First-principles data

Task: estimate the DFT (PBE) result for trigonal lanthanum neodymium oxide LaNdO₃ (P3m1) (+0.5% equibiaxial strain in (0001)).
Answer: out-of-plane strain ε_⊥ for the (0001) orientation -0.569 %

Q: What does PBE+D3 give for In7GaTeSe7 (P3m1)?
A: The computed smallest direct gap is 0.184 eV.

Q: What does DFT (PBEsol) give for SnSiO4 (C2) (+1.5% uniaxial strain along [010])?
A: The computed electronic band gap is 2.97 eV.

Task: estimate the DFT (PBE) result for hexagonal TmSc intermetallic (P6̄m2).
Answer: electronic density of states near the Fermi level (within about 0.2 eV) 3.790 states/eV per atom, mean carrier speed at the Fermi energy 0.743 10⁵ m/s, near-E_F spin polarization -68.16 % and highest spin moment of any atom 1.209 μ_B

Task: estimate the GFN1-xTB (tight binding) result for rhombohedral PbSi₄C₅ (R3m) (+2.4% equibiaxial strain in (0001)).
Answer: volume per atom 12.8 A^3/atom

Q: What does HSE06@PBE give for a sheet of SnGeBi4Te8?
A: The computed smallest direct gap is 0.805 eV.

Task: estimate the AM05 result for 2H-Ag.
Answer: B_0 113 GPa
As measured, Ag (Fm-3m) has a bulk modulus of 103.6 GPa (single crystal, from (C11+2C12)/3, ultrasonic).

Task: estimate the DFT (PBEsol) result for tetragonal calcium titanium vanadium oxide Ca₂TiVO₆ (P4/mmm) (P = 1.5 GPa).
Answer: ΔV/V_0 -0.756 %

Task: estimate the GFN1-xTB (tight binding) result for face-centered cubic Ir.
Answer: Voigt–Reuss–Hill shear modulus 109.2 GPa, isotropic Young's modulus in the Voigt–Reuss–Hill (VRH) scheme 279.4 GPa, elastic stiffness constant C11 349.9 GPa, elastic stiffness constant C12 141.9 GPa, elastic stiffness constant C44 112.7 GPa and polycrystalline Poisson's ratio ν (Hill average) 0.280
As measured, Ir (Fm-3m) has a shear modulus of 200 GPa, a Young's modulus of 520 GPa (fcc), a C11 of 600 GPa (single crystal, 294 K), a C12 of 249 GPa (fcc), a C44 of 268.82 GPa (single crystal, 298 K) and a Poisson's ratio of 0.26 (fcc, 293 K).

Task: estimate the r2SCAN meta-GGA result for Sn3Si2 (Cm) (-2% biaxial strain in the (001) plane).
Answer: volume per atom 27.8 A^3/atom

Task: estimate the HSEsol result for rhombohedral AgAlSSe (R3m) (+3% (0001) biaxial strain, out-of-plane dimension fixed).
Answer: computed electronic band gap 0.20 eV

Q: What does DFT (PBE) give for rock salt InN (cell parameters taken from HfN) (remark: without LO-TO splitting)?
A: The top zone-centre optical mode is 368 cm⁻¹.
Measurements on InN (F-43m) find a highest zone-centre phonon of 457 cm⁻¹ (film, Raman scattering).

Task: estimate the DFT (PBE) result for orthorhombic PtCu₄ intermetallic (Immm).
Answer: electronic density of states near the Fermi level (within about 0.2 eV) 0.357 states/eV per atom

Q: What does PET-MAD-S 1.6 (machine-learned potential) give for rhombohedral mercury gallium aluminum oxide HgGaAlO₄ (R3m) (+4.5% shear, axes [112̄0] and [0001])?
A: The elastic strain energy is 3.484 meV per atom and the shear stress component is 2.269 GPa.

Q: What does r2SCAN meta-GGA give for monoclinic Te₂SiO₆ (P2₁/c)?
A: The effective mass of electrons is 0.91 m_0.

Q: What does DFT-LDA give for fluorite-type CuAl2 (Fm-3m)?
A: The electronic density of states near the Fermi level (within about 0.2 eV) is 0.286 states/eV per atom and the mean carrier speed at the Fermi energy is 11.29 10⁵ m/s.

Task: estimate the DFT (PBEsol) result for GaAl2As2Sb (P3m1).
Answer: frequency of the lowest Γ-point optical mode (negative values denote imaginary frequencies) 48.54 cm⁻¹

Task: estimate the GFN1-xTB (tight binding) result for NbMoSe2S2 (P-6m2) (remark: without LO-TO splitting).
Answer: top zone-centre optical mode 380 cm⁻¹

Q: What does r2SCAN+D3(BJ) give for wurtzite AlP (P = 0.5 GPa)?
A: The computed electronic band gap is 2.29 eV.
In the lab, AlP (F-43m) at ambient pressure shows a band gap of 2.45 eV (300 K, indirect).

Task: estimate the DFT (PBEsol) result for rutile GeO2 (P42/mnm) (+1% biaxial strain in the (001) plane).
Answer: frequency of the lowest Γ-point optical mode (negative values denote imaginary frequencies) 153.9 cm⁻¹, average high-frequency dielectric constant 4.443 and zero-frequency electronic refractive index (directional average) 2.108
Experimentally, unstrained GeO2 (P42/mnm) has an electronic permittivity of 4.1 (in the basal plane). Experimentally, unstrained GeO2 (tetragonal, rutile, P42/mnm) has a refractive index of 2.05.

Q: What does DFT (PBE) give for LuSiGeNbO8 (I-4m2) (on the lattice of LaSiGeNbO8)?
A: The effective mass of electrons is 2.50 m_0.

Task: estimate the DFT (PBEsol) result for trigonal strontium zirconium titanium oxide Sr₃ZrTi₂O₉ (P3̄m1) (+1.5% shear, axes [112̄0] and [0001]).
Answer: mean nearest-neighbour distance 2.112 angstrom, min. Zr–1NN distance 2.043 angstrom and maximum first-shell bond length around zirconium 2.063 angstrom

Task: estimate the HSE06@PBE result for HfO2 (Pbca) (+0.8% biaxial strain in the (001) plane).
Answer: computed smallest direct gap 5.806 eV
As measured, unstrained HfO2 (monoclinic, P21/c) has a smallest direct gap of 5.61 eV (powder, 300 K, diffuse reflectance).

Task: estimate the PBE+U result for orthorhombic silver cobalt iron fluoride Ag₂CoFeF₇ (Ima2).
Answer: E_f -2.07 eV/atom

Q: What does r2SCAN meta-GGA give for orthorhombic ordered Hf₀.₂₅Ti₀.₇₅O₂ (Cmmm)?
A: The volume per atom is 10.9 A^3/atom.

Q: What does MACE-MPA-0 (machine-learned potential) give for orthorhombic lanthanum niobium oxide LaNbO₄ (Pmn2₁)?
A: The volume per atom is 16.3 A^3/atom.
In the lab, LaNbO4 (C2/c) shows a volume of 13.85 Å³/atom (diffraction).

Q: What does vdW-DF2 give for tetragonal barium zirconium tin oxide Ba₃ZrSn₂O₉ (P4/mmm)?
A: The reciprocal of the direction-averaged inverse hole effective mass is 1.443 m_0.

Task: estimate the MACE-MPA-0 (machine-learned potential) result for monoclinic lanthanum titanium silicide LaTi₃Si₄ (Pm) (-1.2% equibiaxial strain in (010)).
Answer: volume per atom 17.4 A^3/atom

Q: What does DFT-LDA give for trigonal ZrSiC₂ (P3m1)?
A: The frequency of the lowest Γ-point optical mode (negative values denote imaginary frequencies) is 24.81 cm⁻¹.

Task: estimate the r2SCAN meta-GGA result for rhombohedral ordered Ga₀.₅Al₀.₅As₀.₅Sb₀.₅ (R3m) (remark: without LO-TO splitting).
Answer: top zone-centre optical mode 325 cm⁻¹

Task: estimate the DFT (PBE) result for monoclinic yttrium scandium tantalum oxide YScTa₂O₈ (C2) (+1% equibiaxial strain in (001)).
Answer: volume per atom 12.0 A^3/atom

Q: What does DFT (PBEsol) give for a 2D sheet of hafnium tin oxide HfSnO₄?
A: The mean nearest-neighbour distance is 2.088 angstrom, the thickness excluding van der Waals radii is 1.976 angstrom, the a-axis lattice constant is 3.202 angstrom, the b is 5.586 angstrom and the ⟨d_NN⟩ (O site, 3-fold coordination) is 2.097 angstrom.